Relaxed structures from a DFT study of Au on Si's site in Si2CN4 (Aea2)

They can include metastable forms and reference structures, such as a clean host or a free molecule. Learned potentials proposed many of the starting structures, and made any amorphous part.

A periodic cell (1 Au, 12 C, 48 N and 23 Si atoms, charge +2, net moment 1 μB), relaxed in DD-RSH-CAM with forces of up to 0.17 eV/Å left:
84
Lattice="10.9346 0 0 5.4673 -6.963 -7.2743 5.4673 6.963 -7.2743" pbc="T T T"
C 16.381 0.071 -14.352
N 18.887 1.227 -11.964
N 19.428 -1.094 -11.888
C 19.143 0.067 -11.946
N 13.751 -1.223 -11.847
Si 13.154 2.58 -11.611
C 13.615 -0.113 -11.49
N 11.56 3.056 -11.336
N 13.459 1.032 -11.13
Si 10.392 -2.916 -9.775
Si 16.893 2.812 -9.757
Si 7.637 -4.133 -9.707
Si 13.143 -4.149 -9.71
Si 15.86 -2.831 -9.693
Si 8.683 4.186 -9.726
Si 14.147 4.175 -9.676
Si 11.357 2.795 -9.63
N 16.241 -1.187 -9.503
C 16.42 -0.011 -9.542
N 16.603 1.172 -9.549
N 10.982 1.069 -9.333
N 17.036 -3.884 -9.072
C 10.719 -0.054 -9.144
N 11.621 -3.774 -8.982
N 8.89 -3.167 -8.992
N 14.326 -3.153 -8.97
N 12.901 3.179 -8.965
N 7.439 3.259 -8.975
N 15.641 3.722 -8.965
N 10.419 -1.256 -8.935
N 10.162 3.752 -8.92
Si 9.302 -2.121 -7.712
Au 16.163 -4.985 -7.272
Si 11.456 -4.092 -7.29
Si 14.191 -2.75 -7.291
Si 13.089 2.849 -7.266
Si 7.626 2.932 -7.312
Si 15.812 4.076 -7.319
Si 10.371 4.212 -7.268
N 16.177 5.826 -7.301
N 13.815 -1.111 -7.105
C 13.644 0.062 -7.076
N 10.728 5.859 -7.112
N 11.06 -5.705 -6.995
N 8.24 -1.08 -7.007
C 8.093 0.124 -7.049
N 13.457 1.241 -7.014
N 7.946 1.287 -7.044
N 8.352 -5.652 -6.908
N 10.239 -3.029 -6.595
N 12.942 -3.696 -6.549
N 15.651 -3.161 -6.522
N 6.133 3.258 -6.528
N 11.594 3.256 -6.52
N 8.855 3.843 -6.532
N 14.32 3.839 -6.544
N 7.991 -4.927 -6.2
Si 13.098 -4.083 -4.887
Si 4.918 -2.841 -4.883
Si 10.339 -2.738 -4.885
Si 5.979 2.777 -4.881
Si 14.178 4.219 -4.863
Si 11.456 2.862 -4.842
Si 8.705 4.098 -4.847
C 5.474 -0.043 -4.657
N 5.588 1.15 -4.699
N 11.153 1.204 -4.66
N 5.366 -1.229 -4.574
N 10.539 -1.101 -4.589
C 10.855 0.055 -4.64
N 4.792 3.818 -4.154
N 11.573 -3.699 -4.144
N 3.41 -3.187 -4.096
N 8.847 -3.219 -4.082
N 7.484 3.137 -4.117
N 12.961 3.28 -4.105
N 10.203 3.784 -4.11
C 2.781 0.036 -2.305
N 2.655 1.218 -2.333
N 8.323 -1.179 -2.174
N 2.916 -1.145 -2.21
C 8.17 0.004 -2.2
N 8.026 1.183 -2.164
C 10.826 -0.003 -0.156

A periodic cell (1 Au, 12 C, 48 N and 23 Si atoms, charge -1), relaxed in DD-RSH-CAM:
84
Lattice="10.9346 0 0 5.4673 -6.963 -7.2743 5.4673 6.963 -7.2743" pbc="T T T"
C 16.359 0.025 -14.372
C 10.884 -0.176 -13.761
N 10.903 0.924 -13.281
N 13.81 -1.169 -11.976
N 19.401 -1.156 -11.931
C 19.121 0.005 -11.931
N 18.818 1.155 -11.888
C 13.674 0.01 -11.837
N 13.541 1.18 -11.651
Si 7.705 -4.115 -9.732
Si 13.17 -4.122 -9.707
Si 10.44 -2.802 -9.721
Si 15.87 -2.759 -9.709
Si 11.482 2.845 -9.725
Si 16.945 2.858 -9.711
Si 8.738 4.142 -9.696
Si 14.22 4.167 -9.7
N 10.754 -1.152 -9.529
N 16.143 -1.105 -9.518
C 10.948 0.026 -9.528
C 16.369 0.061 -9.518
N 11.137 1.202 -9.477
N 16.586 1.231 -9.48
N 17.153 -3.663 -9.057
N 11.665 -3.744 -8.957
N 8.956 -3.22 -8.961
N 14.372 -3.16 -8.96
N 7.511 3.205 -8.934
N 12.981 3.232 -8.948
N 10.248 3.778 -8.946
N 15.724 3.79 -8.936
Au 5.896 -4.649 -7.388
Si 11.477 -4.123 -7.287
Si 8.757 -2.884 -7.28
Si 14.166 -2.775 -7.28
Si 7.691 2.764 -7.284
Si 13.139 2.843 -7.283
Si 15.906 4.096 -7.257
Si 10.4 4.16 -7.282
N 13.619 -1.163 -7.172
N 11.08 -5.761 -7.097
N 8.321 -1.247 -7.066
C 8.199 -0.062 -7.106
C 13.55 0.021 -7.128
N 8.079 1.128 -7.107
N 10.7 5.811 -7.061
N 13.465 1.211 -7.046
N 5.404 5.68 -6.954
N 7.743 -3.977 -6.508
N 12.973 -3.786 -6.527
N 10.305 -3.122 -6.536
N 15.606 -3.024 -6.499
N 6.177 3.091 -6.528
N 11.645 3.249 -6.52
N 8.903 3.738 -6.529
N 14.385 3.757 -6.527
Si 13.142 -4.142 -4.856
Si 4.923 -2.818 -4.866
Si 10.418 -2.772 -4.859
Si 11.478 2.871 -4.851
Si 8.731 4.162 -4.873
Si 14.24 4.159 -4.87
Si 7.709 -4.175 -4.838
Si 6.024 2.781 -4.846
C 10.929 0.054 -4.651
N 10.732 -1.121 -4.622
C 5.458 -0.01 -4.553
N 11.12 1.231 -4.635
N 5.206 -1.169 -4.508
N 5.709 1.159 -4.537
N 6.197 -3.721 -4.106
N 11.651 -3.703 -4.095
N 3.441 -3.246 -4.063
N 8.927 -3.172 -4.089
N 7.525 3.2 -4.103
N 13.008 3.22 -4.128
N 4.804 3.76 -4.113
N 10.244 3.825 -4.115
N 2.92 -1.171 -2.224
N 8.398 -1.155 -2.196
C 2.714 0.003 -2.248
C 8.233 0.024 -2.216
N 2.492 1.177 -2.231
N 8.075 1.206 -2.188

A periodic cell (1 Au, 12 C, 48 N and 23 Si atoms, charge -2, net moment 1 μB), relaxed in DD-RSH-CAM with forces of up to 0.15 eV/Å left:
84
Lattice="10.9346 0 0 5.4673 -6.963 -7.2743 5.4673 6.963 -7.2743" pbc="T T T"
C 16.368 0.05 -14.379
C 10.863 -0.274 -13.748
N 10.813 0.805 -13.249
N 19.377 -1.155 -11.961
C 19.118 0.011 -11.955
N 13.848 -1.123 -11.92
N 18.826 1.163 -11.903
C 13.663 0.058 -11.841
N 13.495 1.228 -11.709
Si 7.71 -4.15 -9.764
Si 13.174 -4.095 -9.691
Si 10.419 -2.789 -9.718
Si 15.906 -2.839 -9.691
Si 16.928 2.808 -9.71
Si 11.457 2.873 -9.725
Si 8.701 4.131 -9.672
Si 14.215 4.177 -9.689
N 16.251 -1.182 -9.489
N 10.717 -1.13 -9.548
C 10.928 0.045 -9.54
C 16.413 -0.007 -9.515
N 11.134 1.219 -9.484
N 16.573 1.177 -9.503
N 17.139 -3.824 -9.144
N 11.662 -3.709 -8.95
N 8.935 -3.218 -8.966
N 14.392 -3.171 -8.935
N 7.488 3.165 -8.92
N 12.952 3.267 -8.945
N 15.703 3.733 -8.938
N 10.217 3.776 -8.925
Au 5.911 -4.797 -7.404
Si 11.487 -4.092 -7.28
Si 8.737 -2.873 -7.283
Si 14.184 -2.71 -7.259
N 13.471 -1.139 -7.311
Si 7.687 2.768 -7.261
Si 13.109 2.859 -7.285
Si 15.907 4.046 -7.261
Si 10.374 4.186 -7.273
C 13.457 0.04 -7.199
N 11.104 -5.741 -7.102
N 8.387 -1.208 -7.111
C 8.26 -0.029 -7.103
N 8.154 1.163 -7.057
N 13.418 1.23 -7.058
N 10.697 5.837 -7.072
N 5.478 5.586 -6.968
N 7.659 -3.852 -6.484
N 12.981 -3.75 -6.518
N 10.288 -3.128 -6.53
N 6.16 3.026 -6.514
N 11.618 3.272 -6.52
N 14.375 3.748 -6.54
N 8.871 3.792 -6.518
N 15.589 -2.777 -6.443
Si 13.137 -4.131 -4.855
Si 10.405 -2.777 -4.852
Si 11.474 2.877 -4.85
Si 8.732 4.204 -4.852
Si 14.236 4.162 -4.889
Si 7.659 -4.106 -4.844
Si 4.881 -2.73 -4.834
Si 6.028 2.792 -4.822
C 10.938 0.049 -4.662
N 11.121 1.227 -4.662
N 10.751 -1.129 -4.622
N 5.746 1.179 -4.473
C 5.451 0.022 -4.406
N 5.167 -1.121 -4.267
N 13.016 3.219 -4.161
N 6.161 -3.672 -4.092
N 11.629 -3.731 -4.092
N 8.908 -3.144 -4.078
N 7.525 3.239 -4.088
N 4.798 3.777 -4.114
N 10.239 3.826 -4.119
N 3.412 -3.241 -4.035
N 2.676 1.164 -2.363
C 2.755 -0.02 -2.275
N 2.834 -1.207 -2.152
N 8.461 -1.132 -2.157
C 8.246 0.041 -2.203
N 8.035 1.213 -2.207

A periodic cell (1 Au, 12 C, 48 N and 23 Si atoms, charge -3), relaxed in DD-RSH-CAM with forces of up to 0.15 eV/Å left:
84
Lattice="10.9346 0 0 5.4673 -6.963 -7.2743 5.4673 6.963 -7.2743" pbc="T T T"
C 16.381 0.061 -14.384
C 10.765 -0.32 -13.753
N 10.566 0.734 -13.251
N 19.353 -1.17 -11.953
N 13.839 -1.094 -11.914
C 19.101 -0.003 -11.944
C 13.65 0.091 -11.861
N 18.797 1.146 -11.881
N 13.477 1.26 -11.751
Si 7.691 -4.166 -9.737
Si 13.176 -4.085 -9.695
Si 15.912 -2.868 -9.688
Si 10.41 -2.794 -9.717
Si 16.935 2.795 -9.705
Si 11.467 2.879 -9.73
Si 8.709 4.123 -9.675
Si 14.232 4.18 -9.672
N 10.722 -1.129 -9.575
C 10.938 0.045 -9.558
N 16.301 -1.208 -9.482
C 16.444 -0.031 -9.509
N 11.149 1.218 -9.493
N 16.589 1.158 -9.499
N 17.088 -3.92 -9.191
N 11.664 -3.705 -8.95
N 8.93 -3.213 -8.962
N 14.377 -3.14 -8.947
N 7.495 3.159 -8.92
N 12.955 3.275 -8.934
N 15.711 3.71 -8.92
N 10.222 3.771 -8.918
Au 16.561 -5.043 -7.568
Si 11.506 -4.077 -7.274
Si 8.757 -2.854 -7.264
Si 14.193 -2.698 -7.261
N 13.421 -1.142 -7.333
Si 7.699 2.781 -7.256
Si 13.102 2.86 -7.276
Si 10.376 4.196 -7.268
N 8.499 -1.152 -7.176
C 13.421 0.036 -7.209
Si 15.92 4.027 -7.245
N 11.114 -5.729 -7.099
C 8.345 0.016 -7.124
N 13.397 1.225 -7.056
N 10.715 5.847 -7.088
N 8.227 1.208 -7.036
N 5.548 5.528 -6.916
N 13.008 -3.763 -6.519
N 7.666 -3.728 -6.466
N 10.335 -3.096 -6.528
N 6.164 2.984 -6.514
N 11.617 3.282 -6.507
N 14.377 3.734 -6.533
N 8.865 3.831 -6.522
N 15.587 -2.677 -6.442
Si 13.148 -4.143 -4.854
Si 7.663 -4.046 -4.885
Si 14.236 4.149 -4.881
Si 8.726 4.239 -4.854
Si 10.417 -2.775 -4.843
Si 4.893 -2.719 -4.843
Si 6.035 2.785 -4.82
Si 11.472 2.888 -4.829
C 10.941 0.055 -4.651
N 11.101 1.235 -4.675
N 10.776 -1.126 -4.594
N 5.759 1.176 -4.454
C 5.458 0.022 -4.37
N 5.169 -1.118 -4.216
N 6.167 -3.652 -4.088
N 11.641 -3.736 -4.086
N 13.021 3.209 -4.15
N 7.526 3.255 -4.092
N 4.8 3.766 -4.113
N 10.231 3.851 -4.129
N 3.426 -3.258 -4.035
N 8.93 -3.135 -4.05
N 2.723 1.156 -2.374
C 2.774 -0.027 -2.277
N 2.837 -1.217 -2.155
C 8.259 0.047 -2.191
N 8.017 1.213 -2.231
N 8.489 -1.123 -2.118

A periodic cell (1 Au, 12 C, 48 N and 23 Si atoms, charge -1, net moment 2 μB), relaxed in DD-RSH-CAM:
84
Lattice="10.9346 0 0 5.4673 -6.963 -7.2743 5.4673 6.963 -7.2743" pbc="T T T"
C 16.377 0.028 -14.373
C 10.81 -0.22 -13.763
N 10.766 0.863 -13.26
N 13.809 -1.152 -11.959
N 19.395 -1.16 -11.947
C 13.668 0.029 -11.856
C 19.119 0.001 -11.937
N 18.814 1.151 -11.884
N 13.535 1.204 -11.704
Si 7.696 -4.125 -9.749
Si 13.172 -4.121 -9.705
Si 10.433 -2.804 -9.723
Si 15.895 -2.793 -9.721
Si 11.475 2.842 -9.705
Si 16.939 2.836 -9.715
Si 8.725 4.14 -9.695
Si 14.223 4.167 -9.685
N 10.752 -1.154 -9.526
N 16.174 -1.136 -9.508
C 10.947 0.023 -9.525
C 16.383 0.033 -9.523
N 11.138 1.198 -9.472
N 16.584 1.208 -9.498
N 17.139 -3.731 -9.109
N 11.666 -3.736 -8.954
N 8.943 -3.211 -8.968
N 14.389 -3.178 -8.951
N 7.504 3.195 -8.94
N 12.975 3.233 -8.943
N 10.237 3.775 -8.942
N 15.719 3.76 -8.937
Au 5.841 -4.661 -7.336
Si 11.484 -4.121 -7.285
Si 8.752 -2.845 -7.298
Si 14.185 -2.775 -7.286
Si 7.689 2.782 -7.285
Si 13.131 2.841 -7.28
Si 15.907 4.078 -7.262
Si 10.394 4.167 -7.282
N 11.103 -5.76 -7.091
N 8.359 -1.209 -7.097
N 13.671 -1.167 -7.137
C 8.234 -0.026 -7.117
C 13.57 0.018 -7.117
N 8.117 1.161 -7.096
N 13.447 1.202 -7.058
N 10.714 5.815 -7.07
N 5.417 5.645 -6.982
N 7.693 -3.87 -6.477
N 12.991 -3.779 -6.527
N 10.283 -3.145 -6.534
N 15.663 -2.956 -6.486
N 6.174 3.074 -6.527
N 11.635 3.244 -6.527
N 14.385 3.741 -6.534
N 8.89 3.771 -6.535
Si 13.14 -4.149 -4.853
Si 10.412 -2.774 -4.857
Si 11.475 2.871 -4.854
Si 8.728 4.179 -4.874
Si 14.24 4.154 -4.882
Si 7.698 -4.141 -4.816
Si 4.933 -2.797 -4.823
Si 6.03 2.79 -4.845
C 10.932 0.051 -4.662
N 10.743 -1.126 -4.643
N 11.117 1.228 -4.642
N 5.198 -1.157 -4.459
C 5.463 0 -4.527
N 5.726 1.163 -4.536
N 13.014 3.212 -4.151
N 6.19 -3.716 -4.083
N 11.645 -3.712 -4.1
N 3.441 -3.245 -4.067
N 8.924 -3.162 -4.074
N 7.527 3.214 -4.098
N 4.804 3.76 -4.114
N 10.238 3.83 -4.132
C 2.737 -0.002 -2.259
N 2.573 1.178 -2.265
N 2.897 -1.184 -2.213
N 8.416 -1.154 -2.171
C 8.236 0.023 -2.207
N 8.055 1.202 -2.201

A periodic cell (1 Au, 12 C, 48 N and 23 Si atoms, charge +1, net moment 2 μB), relaxed in DD-RSH-CAM with forces of up to 0.11 eV/Å left:
84
Lattice="10.9346 0 0 5.4673 -6.963 -7.2743 5.4673 6.963 -7.2743" pbc="T T T"
C 16.373 0.023 -14.358
C 10.793 -0.197 -13.809
N 10.829 0.923 -13.355
N 13.774 -1.176 -11.95
N 19.315 -1.198 -11.937
C 13.693 0.011 -11.87
C 19.104 -0.02 -11.932
N 18.873 1.147 -11.883
N 13.623 1.196 -11.741
Si 15.765 -2.65 -9.781
Si 7.702 -4.141 -9.73
Si 13.135 -4.144 -9.728
Si 10.427 -2.793 -9.742
Si 11.476 2.843 -9.711
Si 16.966 2.893 -9.714
Si 8.754 4.191 -9.727
Si 14.221 4.175 -9.662
N 10.706 -1.147 -9.515
N 16.131 -1.068 -9.475
C 10.906 0.033 -9.523
C 16.412 0.096 -9.498
N 11.096 1.208 -9.482
N 16.694 1.242 -9.471
N 17.096 -3.569 -9.052
N 11.64 -3.738 -8.965
N 8.92 -3.225 -8.964
N 14.347 -3.164 -8.988
N 7.521 3.287 -8.951
N 10.255 3.834 -8.968
N 12.98 3.206 -8.945
N 15.724 3.774 -8.926
Au 5.748 -4.722 -7.492
Si 11.488 -4.142 -7.297
Si 8.817 -2.776 -7.294
Si 14.19 -2.829 -7.302
Si 7.692 2.815 -7.307
Si 13.122 2.789 -7.285
Si 15.88 4.047 -7.25
Si 10.409 4.173 -7.285
C 8.21 -0.004 -7.152
N 8.09 1.175 -7.162
N 11.077 -5.761 -7.094
N 8.321 -1.196 -7.107
C 13.639 -0.029 -7.078
N 13.416 1.14 -7.067
N 13.855 -1.202 -7.046
N 10.719 5.81 -7.035
N 5.332 5.65 -6.948
N 15.695 -3.221 -6.559
N 7.801 -3.869 -6.456
N 12.993 -3.802 -6.541
N 10.302 -3.148 -6.527
N 6.179 3.088 -6.536
N 11.63 3.217 -6.529
N 14.371 3.686 -6.518
N 8.9 3.767 -6.546
Si 13.157 -4.161 -4.862
Si 4.974 -2.873 -4.884
Si 6.006 2.759 -4.862
Si 11.451 2.849 -4.866
Si 14.212 4.129 -4.875
Si 8.699 4.16 -4.895
Si 7.764 -4.152 -4.759
Si 10.437 -2.768 -4.845
N 5.275 -1.219 -4.705
N 10.763 -1.123 -4.656
C 5.468 -0.045 -4.672
C 10.906 0.057 -4.646
N 5.651 1.132 -4.589
N 11.043 1.241 -4.583
N 6.223 -3.75 -4.105
N 11.671 -3.704 -4.101
N 3.46 -3.21 -4.103
N 12.994 3.149 -4.115
N 7.511 3.174 -4.123
N 4.784 3.744 -4.121
N 10.23 3.845 -4.138
N 8.958 -3.148 -4.046
N 2.877 -1.067 -2.254
C 8.22 0.021 -2.182
N 8.044 1.202 -2.17
N 8.406 -1.153 -2.144
C 2.498 0.04 -2.115
N 2.077 1.187 -1.93

A periodic cell (1 Au, 12 C, 48 N and 23 Si atoms, charge +3), relaxed in DD-RSH-CAM:
84
Lattice="10.9346 0 0 5.4673 -6.963 -7.2743 5.4673 6.963 -7.2743" pbc="T T T"
C 16.383 0.067 -14.35
N 18.938 1.241 -12.007
N 19.41 -1.092 -11.854
C 19.153 0.073 -11.947
N 13.742 -1.237 -11.825
Si 13.181 2.561 -11.589
C 13.623 -0.127 -11.463
N 11.571 3.024 -11.351
N 13.485 1.019 -11.098
Si 10.375 -2.924 -9.762
Si 16.896 2.819 -9.758
Si 7.642 -4.152 -9.68
Si 13.123 -4.161 -9.714
Si 15.817 -2.797 -9.704
Si 8.697 4.171 -9.738
Si 14.145 4.176 -9.674
N 16.618 1.168 -9.553
Si 11.359 2.774 -9.631
N 16.262 -1.192 -9.474
C 16.437 -0.011 -9.53
N 10.982 1.052 -9.334
C 10.711 -0.068 -9.144
N 16.987 -3.913 -9.024
N 11.606 -3.789 -8.979
N 8.87 -3.178 -8.966
N 14.3 -3.138 -8.972
N 12.902 3.171 -8.965
N 7.444 3.259 -8.98
N 15.641 3.725 -8.96
N 10.402 -1.269 -8.931
N 10.17 3.743 -8.926
Si 9.293 -2.115 -7.694
Au 16.208 -4.875 -7.392
N 16.197 5.89 -7.4
Si 11.441 -4.097 -7.285
Si 14.142 -2.721 -7.308
Si 7.623 2.939 -7.312
Si 13.09 2.867 -7.259
Si 15.805 4.099 -7.32
Si 10.369 4.211 -7.269
N 13.864 -1.088 -7.076
C 13.667 0.086 -7.052
N 10.728 5.857 -7.122
N 11.061 -5.709 -6.979
N 8.224 -1.075 -7.002
C 8.072 0.129 -7.041
N 7.914 1.292 -7.032
N 13.463 1.258 -6.992
N 8.366 -5.694 -6.888
N 12.932 -3.683 -6.556
N 15.633 -3.2 -6.55
N 10.229 -3.033 -6.587
N 6.13 3.299 -6.526
N 11.594 3.263 -6.511
N 8.854 3.843 -6.53
N 14.315 3.869 -6.529
N 8.02 -4.966 -6.174
Si 13.104 -4.077 -4.896
Si 4.958 -2.848 -4.877
Si 10.343 -2.742 -4.88
Si 5.966 2.782 -4.887
Si 11.439 2.853 -4.841
Si 8.691 4.089 -4.846
Si 14.158 4.226 -4.838
C 5.489 -0.047 -4.703
N 5.575 1.146 -4.73
N 5.411 -1.241 -4.639
N 10.548 -1.107 -4.58
C 10.854 0.05 -4.632
N 11.144 1.202 -4.646
N 11.583 -3.706 -4.146
N 3.432 -3.18 -4.123
N 8.855 -3.223 -4.073
N 7.469 3.129 -4.117
N 12.925 3.289 -4.059
N 4.767 3.798 -4.14
N 10.191 3.776 -4.099
C 2.768 0.019 -2.294
N 2.594 1.198 -2.292
N 2.941 -1.154 -2.225
N 8.32 -1.179 -2.164
C 8.173 0.005 -2.185
N 8.051 1.188 -2.135
C 10.897 0.039 -0.351

A periodic cell (12 C, 48 N and 24 Si atoms), relaxed in DD-RSH-CAM with forces of up to 0.21 eV/Å left:
84
Lattice="10.9346 0 0 5.4673 -6.963 -7.2743 5.4673 6.963 -7.2743" pbc="T T T"
C 10.922 0.014 -14.351
C 16.391 0.006 -14.346
N 13.858 -1.165 -11.901
N 19.324 -1.161 -11.898
C 13.654 0.009 -11.923
C 19.125 0.014 -11.919
N 13.448 1.183 -11.905
N 18.927 1.189 -11.899
Si 7.663 -4.136 -9.698
Si 13.123 -4.141 -9.696
Si 10.39 -2.806 -9.695
Si 15.86 -2.816 -9.692
Si 11.448 2.83 -9.692
Si 16.917 2.821 -9.693
Si 8.712 4.153 -9.69
Si 14.186 4.15 -9.692
N 10.73 -1.164 -9.494
N 16.192 -1.173 -9.479
C 10.922 0.012 -9.498
C 16.386 0.003 -9.502
N 11.114 1.189 -9.46
N 16.579 1.179 -9.484
N 17.093 -3.758 -8.937
N 11.62 -3.749 -8.936
N 8.888 -3.191 -8.935
N 14.358 -3.208 -8.938
N 7.487 3.201 -8.935
N 12.952 3.213 -8.934
N 10.22 3.776 -8.935
N 15.688 3.765 -8.934
Si 5.978 -4.132 -7.268
Si 11.448 -4.137 -7.268
Si 8.717 -2.809 -7.268
Si 14.18 -2.809 -7.276
Si 7.657 2.824 -7.267
Si 13.129 2.828 -7.267
Si 10.393 4.153 -7.268
Si 15.859 4.159 -7.271
N 11.107 -5.779 -7.06
N 8.38 -1.168 -7.052
N 13.805 -1.172 -7.087
C 8.186 0.008 -7.069
C 13.654 0.012 -7.081
N 16.203 5.799 -7.066
N 5.638 -5.772 -7.046
N 7.991 1.183 -7.044
N 13.505 1.196 -7.033
N 10.74 5.791 -7.041
N 12.952 -3.753 -6.513
N 7.482 -3.748 -6.512
N 10.22 -3.193 -6.511
N 15.682 -3.185 -6.51
N 6.154 3.217 -6.511
N 11.62 3.203 -6.512
N 8.889 3.767 -6.511
N 14.354 3.782 -6.513
Si 7.653 -4.136 -4.846
Si 13.119 -4.135 -4.845
Si 4.917 -2.804 -4.84
Si 10.387 -2.812 -4.844
Si 5.985 2.829 -4.845
Si 11.455 2.824 -4.844
Si 8.719 4.154 -4.845
Si 14.183 4.161 -4.847
N 5.244 -1.161 -4.624
N 10.719 -1.168 -4.634
C 5.449 0.013 -4.648
C 10.925 0.006 -4.648
N 5.654 1.186 -4.63
N 11.13 1.18 -4.62
N 11.618 -3.751 -4.084
N 6.15 -3.748 -4.086
N 3.412 -3.19 -4.085
N 8.885 -3.2 -4.084
N 7.488 3.214 -4.086
N 12.954 3.22 -4.087
N 4.752 3.77 -4.088
N 10.221 3.763 -4.085
N 2.881 -1.176 -2.176
N 8.388 -1.17 -2.201
C 2.721 0.006 -2.225
C 8.184 0.004 -2.227
N 2.559 1.188 -2.231
N 7.979 1.178 -2.213

A periodic cell (1 Au, 12 C, 48 N and 23 Si atoms, charge +4, net moment 1 μB), relaxed in HSE06 with forces of up to 0.10 eV/Å left:
84
Lattice="10.9346 0 0 5.4673 -6.963 -7.2743 5.4673 6.963 -7.2743" pbc="T T T"
C 16.294 -0.012 -14.333
C 19.237 0.131 -11.898
N 18.972 1.291 -11.934
N 19.522 -1.037 -11.808
N 13.512 1.015 -11.735
C 13.803 -0.103 -11.544
N 14.138 -1.297 -11.327
N 11.637 3.008 -11.295
Si 15.277 -2.138 -10.115
Si 13.203 -4.2 -9.767
N 10.941 -1.121 -9.797
Si 16.934 2.892 -9.713
Si 14.178 4.13 -9.656
Si 10.509 -2.692 -9.624
Si 11.48 2.781 -9.573
Si 8.709 4.128 -9.615
C 11.007 0.041 -9.492
C 16.49 0.075 -9.465
N 16.603 1.245 -9.498
N 16.37 -1.141 -9.386
N 11.108 1.184 -9.182
N 14.285 -3.036 -9.057
N 9.052 -3.233 -8.902
N 7.487 3.171 -8.913
N 12.977 3.183 -8.865
N 10.247 3.79 -8.909
N 15.696 3.782 -8.926
N 11.83 -3.506 -8.759
Si 13.204 -2.619 -7.802
Au 6.728 -5.246 -7.578
N 16.278 -2.945 -7.392
N 13.202 -1.048 -7.37
Si 7.617 2.737 -7.261
Si 15.834 4.063 -7.257
N 10.958 -5.783 -7.18
Si 11.385 -4.197 -7.152
Si 8.734 -2.873 -7.238
Si 13.092 2.879 -7.182
Si 10.37 4.14 -7.217
N 8.228 -1.267 -7.079
C 8.131 -0.07 -7.053
C 13.356 0.125 -7.133
N 8.017 1.127 -6.988
N 13.541 1.268 -6.858
N 5.334 5.705 -6.927
N 10.672 5.779 -6.913
N 7.691 -3.964 -6.455
N 12.95 -3.734 -6.532
N 10.267 -3.108 -6.475
N 6.084 3.092 -6.495
N 8.795 3.799 -6.547
N 14.325 3.865 -6.49
N 4.988 -2.87 -6.361
N 11.581 3.202 -6.436
Si 13.146 -4.033 -4.855
Si 8.67 4.051 -4.896
Si 14.131 4.315 -4.87
Si 7.713 -4.238 -4.793
Si 10.371 -2.748 -4.798
Si 5.922 2.722 -4.843
Si 11.463 2.825 -4.74
N 5.666 1.102 -4.562
Si 5.027 -2.815 -4.481
N 10.592 -1.114 -4.515
C 5.601 -0.076 -4.493
C 10.899 0.044 -4.51
N 11.203 1.202 -4.462
N 5.559 -1.272 -4.374
N 11.651 -3.669 -4.087
N 7.402 3.184 -4.116
N 12.977 3.313 -4.068
N 10.169 3.752 -4.105
N 8.888 -3.257 -4.034
N 3.443 -3.131 -4.044
N 4.596 3.521 -3.916
Si 3.143 2.707 -2.934
N 3.258 1.092 -2.704
C 3.073 -0.062 -2.42
C 8.162 -0.018 -2.181
N 7.969 1.176 -2.157
N 2.887 -1.195 -2.094
N 8.333 -1.193 -2.144
N 11.192 0.423 -1.377
C 10.982 -0.413 -0.498

A periodic cell (1 Au, 12 C, 48 N and 23 Si atoms, charge +1), relaxed in HSE06 with forces of up to 0.17 eV/Å left:
84
Lattice="10.9346 0 0 5.4673 -6.963 -7.2743 5.4673 6.963 -7.2743" pbc="T T T"
C 21.675 -0.028 -14.422
C 16.38 0.075 -14.344
N 13.715 -1.225 -11.863
N 19.424 -1.098 -11.898
C 19.131 0.068 -11.923
N 18.852 1.231 -11.89
Si 13.136 2.596 -11.669
C 13.608 -0.101 -11.513
N 13.48 1.056 -11.154
Si 10.4 -2.901 -9.791
Si 16.895 2.807 -9.769
Si 7.61 -4.106 -9.744
Si 13.166 -4.14 -9.721
Si 15.923 -2.875 -9.685
Si 8.679 4.206 -9.731
Si 14.147 4.168 -9.688
Si 11.362 2.808 -9.65
N 16.219 -1.188 -9.494
C 16.409 -0.012 -9.518
N 16.597 1.183 -9.5
N 10.971 1.095 -9.345
N 17.071 -3.887 -9.075
C 10.717 -0.037 -9.142
N 11.628 -3.772 -9.001
N 8.893 -3.151 -9.024
N 14.341 -3.148 -8.985
N 7.451 3.245 -8.989
N 12.913 3.155 -8.977
N 15.66 3.749 -8.99
N 10.424 -1.241 -8.924
N 10.174 3.781 -8.939
Si 9.28 -2.135 -7.723
Si 11.463 -4.081 -7.304
Si 14.232 -2.775 -7.297
Si 13.098 2.838 -7.275
Si 7.637 2.916 -7.326
Si 15.829 4.075 -7.33
Si 10.373 4.211 -7.28
N 16.209 5.773 -7.164
Au 16.083 -5.109 -7.1
N 13.789 -1.141 -7.101
C 13.642 0.042 -7.073
N 10.759 5.851 -7.088
N 11.027 -5.69 -6.997
N 8.306 -5.621 -6.989
N 8.189 -1.122 -6.986
C 8.087 0.096 -7.031
N 13.472 1.232 -7.004
N 8.001 1.275 -7.028
N 12.957 -3.72 -6.564
N 10.238 -3.023 -6.61
N 6.133 3.202 -6.554
N 11.588 3.238 -6.551
N 14.326 3.841 -6.577
N 8.847 3.859 -6.55
N 15.681 -3.142 -6.517
N 7.941 -4.904 -6.248
Si 13.096 -4.084 -4.893
Si 4.902 -2.834 -4.89
Si 10.334 -2.735 -4.895
Si 5.997 2.777 -4.891
Si 11.474 2.881 -4.855
Si 8.722 4.105 -4.855
Si 14.2 4.219 -4.897
N 5.572 1.167 -4.655
N 11.126 1.226 -4.662
N 10.554 -1.103 -4.57
C 5.466 -0.034 -4.612
C 10.852 0.066 -4.632
N 5.364 -1.226 -4.518
N 11.559 -3.712 -4.162
N 13.008 3.255 -4.175
N 4.829 3.856 -4.182
N 6.083 -3.896 -4.076
N 3.391 -3.169 -4.1
N 8.83 -3.197 -4.111
N 7.508 3.123 -4.137
N 10.229 3.825 -4.137
N 2.733 1.245 -2.416
C 2.798 0.057 -2.33
N 2.883 -1.137 -2.176
C 8.16 -0.002 -2.186
N 8.017 1.183 -2.17
N 8.295 -1.196 -2.141
